Computed values

[DFT-PBEsol] CsLiSnCl6 (space group P312): total (electronic + ionic) dielectric constant = 6
[PET-OMat-S (machine-learned potential)] Al₄NiSi (space group P4/mmm) (remark: without LO-TO splitting): highest phonon wavenumber at q = 0 (without LO–TO splitting) = 327 cm⁻¹
[RS-DDH] post-perovskite MgSiO₃, under uniaxial strain of +2% in the [010] direction: computed VBM–CBM gap = 8.1 eV; vs experiment: unstrained MgSiO3 (enstatite, Pbca): band gap = 8.8 eV (300 K, normal-incidence specular reflectance)
[DFT-r2SCAN] LiRhSe2 (space group R-3m) (remark: doubtful): conduction-band effective mass = 0.64 m_e
[Stillinger-Weber (force field)] zinc-blende ZnS (space group F4̄3m), biaxially strained by -3% in the (111) plane: cell volume per atom = 19 Å³/atom; vs experiment: unstrained ZnS (F-43m): volume = 19.09 Å³/atom (diffraction)
[PET-OMat-S (machine-learned potential)] PbCs₂ClI₄Br (space group I4mm) (remark: doubtful: it relaxed to a cell whose proportions differ from the given one's by over 8%): highest Γ-point phonon frequency of the simulation cell = 189.9 cm⁻¹, mixing energy relative to Cs₂PbClBr₅ and Cs₂PbClI₅ in the I4mm structure = 0.508 meV per atom
[DFT (LDA)] Sr₂SeF₂ (space group I4/mmm) (remark: without LO-TO splitting): highest phonon wavenumber at q = 0 (without LO–TO splitting) = 334 cm⁻¹
[DFT-r2SCAN] ScGe₂TaO₆ (space group Amm2): lowest zone-center optical phonon frequency (negative if imaginary) = 88.58 cm⁻¹
[DFT-PBEsol] K₃Rb₃OS₂ (space group Fmm2): computed VBM–CBM gap = 1.6 eV
[DFT-PBEsol] NbW₂Ta (space group Pm) (remark: without LO-TO splitting): highest phonon wavenumber at q = 0 (without LO–TO splitting) = 234 cm⁻¹
[DFT-PBEsol] TaHf₃O (space group Pm3̄m), under uniaxial strain of +4.5% in the [110] direction: cell volume per atom = 17 Å³/atom
[vdW-DF-cx] Mg3ZnO4 (space group P4/nmm): cell volume per atom = 10 Å³/atom